First-principles data

Chevrel-phase Mo3S4
functional: PET-MAD-S 1.6 (machine-learned potential)
mean atomic volume: 19.5 Å³ per atom
experiment: volume 18.99 Å³/atom (diffraction)

Ga2AlP3 (Cm, no. 8), P = 4 GPa
functional: DFT-PBEsol
mean atomic volume: 19.4 Å³ per atom

V6CrRu (Cmmm, no. 65)
functional: DFT-r2SCAN
density of electronic states g(E) within roughly 0.2 eV on either side of the Fermi level: 1.095 states/eV per atom

BaCu2O2 (I41/amd), -1.5% biaxial strain in the (110) plane
functional: rigid-ion Morse (force field)
remark: doubtful: it relaxed to a cell whose proportions differ from the given one's by over 8%
mean atomic volume: 15.9 Å³ per atom
experiment: unstrained BaCu2O2 (I41/amd): volume 16.48 Å³/atom (diffraction)

VNbWRu3 (P4mm, no. 99), at the lattice parameters of TaNbWRu3
functional: DFT-r2SCAN
mean nearest-neighbor separation: 2.647 Å
⟨d⟩ from the V site to its 12 NNs: 2.715 Å

NbAu6Zn (P4/mmm, no. 123)
functional: SevenNet-l3i5 (machine-learned potential)
mean atomic volume: 18.0 Å³ per atom

Ti3Au2In (P4/mmm), at 4 GPa
functional: DFT-HSE06
remark: doubtful
maximum site-projected spin moment: 0.848 μB

BaZnPb2 (I4/mmm, no. 139)
functional: MACE-MPA-0 (machine-learned potential)
remark: without LO-TO splitting
maximum zone-center phonon frequency (no LO-TO splitting): 114 cm^-1

Ta4MoTe10 (R3m, no. 160)
functional: rVV10
calculated energy gap: 0.00 eV

C30H20OS (P-1, no. 2)
functional: HISS+SOC
calculated minimum direct band gap: 2.165 eV

Sc2FeAl4Ge2 (I4/mmm, no. 139)
functional: DFT-HSE06
mean atomic volume: 16.9 Å³ per atom

BeHg2SSe2 (Cmc21, no. 36)
functional: DFT-HSE06
calculated energy gap: 1.31 eV

MgGa2SnN4 (Pmm2)
functional: DFT-HSE06
mean atomic volume: 12.6 Å³ per atom

ScNi2Ga7 (I4/mmm, no. 139)
functional: SevenNet-0 (machine-learned potential)
G_Hill: 19.43 GPa
modulus of elasticity (Hill average): 53.92 GPa
elastic stiffness constant C11: 117.4 GPa
elastic stiffness constant C12: 55.34 GPa
elastic stiffness constant C13: 66.71 GPa
elastic stiffness constant C33: 106.1 GPa

C2H6Cd (P21/c, no. 14)
functional: PET-OMAD-S+D3(BJ) (machine-learned potential)
mean atomic volume: 9.3 Å³ per atom
experiment: volume 11.16 Å³/atom (150 K, diffraction)

C24H22N2O4 (P-1, no. 2), P = 1.5 GPa
functional: DFT (LDA)
remark: doubtful
hole effective mass (harmonic mean over directions): 1.940 m₀

PtNi7 (P-6m2, no. 187)
functional: EAM (force field)
mean atomic volume: 11.1 Å³ per atom

FeGe2 (I4/mcm)
functional: LAK
mean atomic volume: 15.4 Å³ per atom

TiSnTaS6 (R3, no. 146), +0.8% biaxial strain parallel to (0001)
functional: rVV10
density of electronic states g(E) within roughly 0.2 eV on either side of the Fermi level: 0.226 states/eV per atom
ΔE vs. the undeformed cell: 1.240 meV atom⁻¹
mean in-plane stress (negative in compression): 1.127 GPa

BaTi2O5 (C2/m, no. 12), P = 12 GPa
functional: DFT-r2SCAN
mean atomic volume: 11.8 Å³ per atom
experiment: BaTi2O5 (C2/m) at ambient pressure: volume 12.68 Å³/atom (diffraction)

ScZrTaO6 (P42nm)
functional: DFT-PBEsol
calculated energy gap: 3.29 eV

TiNbSe (P4/nmm, no. 129)
functional: DFT (LDA)
calculated energy gap: 0.00 eV

CaIrO3-type Fe2O3
functional: DFT-r2SCAN
maximum first-shell O–neighbour separation r_max: 2.037 Å

FeIr2Ga3 (P4/mmm), on the lattice of FeCo2Ga3
functional: DFT-r2SCAN
remark: doubtful: it relaxed to a cell whose proportions differ from the given one's by over 8%
elastic stiffness constant C33: 324.6 GPa
elastic stiffness constant C44: 156.3 GPa
polycrystalline Poisson's ratio ν (Hill average): 0.349
polycrystalline P-wave velocity: 5.694 km/s
shear sound speed (polycrystalline): 2.745 km/s
Debye characteristic temperature from elastic data: 401.1 K

WMoS3Se, sheet, +2% uniaxial strain in its plane, at right angles to a shortest lattice vector, other dimensions held
functional: GFN1-xTB (tight binding)
average electron effective mass: 0.48 m₀

BaNa2GeSSe3 (Cmc21, no. 36)
functional: DFT-HSE06
mean atomic volume: 27.1 Å³ per atom

Sr2TiBiO6 (R-3, no. 148)
functional: DFT-PBEsol
density of electronic states g(E) within roughly 0.2 eV on either side of the Fermi level: 0.237 states/eV per atom

Ca4ZnO5 (I4, no. 79), +0.5% biaxial strain parallel to (001)
functional: rigid-ion Morse (force field)
ΔE vs. the undeformed cell: 0.576 meV atom⁻¹
mean in-plane stress (negative in compression): 1.426 GPa

PbBi2Te2Se2 (P2/m, no. 10), +3% axial strain in the [100] direction
functional: DFT-HSE06
calculated energy gap: 0.78 eV

Ca3BeN2O (P4/mmm, no. 123)
functional: DFT-HSE06
calculated energy gap: 2.30 eV

Co3CuN (Pm-3m, no. 221)
functional: WC
magnetic moment per atom: 0.81 μB/atom

Ce5Zn3 (P63/mcm, no. 193), at the lattice parameters of La5Zn3
functional: PBEsol+SOC
magnetic moment per atom: 0.67 μB/atom